Within r²SCAN+D3(BJ), Cd₃Br₄Cl₂ (P1̄, no. 2) is found to have a lattice parameter a of 6.597 Å, a b-axis length of 6.818 Å, a c of 6.825 Å, a crystallographic density Dx of 4.852 g/cc, a ⟨dNN⟩ of 2.709 Å and a shortest Br–neighbor distance in the first coordination shell of 2.769 Å.
Within rev-vdW-DF2, HgCdH₂F₂ (Cmmm, no. 65) is found to have a ΔHf of -0.69 eV per atom.
Co₄MoTi (F4̄3m, no. 216) was studied in DFT-r2SCAN, where its DOS within ~0.2 eV of EF equals 1.661 states/eV per atom.
Zn₂CdMg₃O₆ (P3m1, no. 156) (at p = 5 GPa) was studied in PBE+D3(BJ), where its calculated minimum direct band gap equals 1.692 eV.
Within mBJ, CdSiAs₂ (I4̄2d, no. 122) (using the ZnSiAs₂ cell parameters) is found to have an orientationally averaged effective hole mass (harmonic average) of 0.262 mₑ.
Within GW (G0W0@PBEsol), wurtzite BeTe (under biaxial strain of +1.5% in the (0001) plane) is found to have a calculated minimum direct band gap of 3.482 eV. In experiments on unstrained BeTe (F-43m), the smallest direct gap is 4.1 eV (298 K).
L12 Ag₃Mg was studied in EAM (force field), where its atomic volume equals 18.2 Å³ per atom. As measured, it has a volume of 17.34 Å³/atom (diffraction).
Within DFT-HSE06, NbN (I4₁md, no. 109) is found to have a calculated minimum direct band gap of 1.155 eV.
Within RPBE, AlGa₃N₄ (Pm, no. 6) (under biaxial strain of -1% in the (001) plane) is found to have a calculated minimum direct band gap of 2.399 eV. In the lab, AlGa3N4 (alloy, P63mc) shows a band gap of 3.95 eV (film, 106 nm, 300 K, spectroscopic ellipsometry).
Within PET-OMAD-S+D3(BJ) (machine-learned potential), Al₄GaP₅ (I4̄, no. 82) is found to have an atomic volume of 19.9 Å³ per atom.
Within GW (G0W0@PBE), Al₄TeSeS₂ (P3m1, no. 156) (under biaxial strain of +1.5% in the (0001) plane, other dimensions fixed) is found to have a calculated electronic band gap of 1.63 eV.
Sn₂ZrCa₃O₉ (Cmmm, no. 65) was studied in DFT-r2SCAN, where its CBM effective mass equals 0.33 mₑ.
Within rev-vdW-DF2, Si2SeCTe5 (P3m1) (at 2 GPa) is found to have an atomic volume of 23.5 Å³ per atom.
Within DFT-PBE, Ta₂O₅ (I4/mmm, no. 139) (at p = 10 GPa) is found to have an atomic volume of 17.8 Å³ per atom. When Ta2O5 (Pmmm) at ambient pressure is measured, the volume is 12.73 Å³/atom (diffraction).
Within DFT (LDA), MgPbS₂ (R3m, no. 160) (at p = 3 GPa) (remark: doubtful) is found to have an orientationally averaged effective hole mass (harmonic average) of 0.630 mₑ.
Nb₂CaBaO₆ (P4/mmm, no. 123) was studied in DFT-PBEsol, where its atomic volume equals 13.1 Å³ per atom.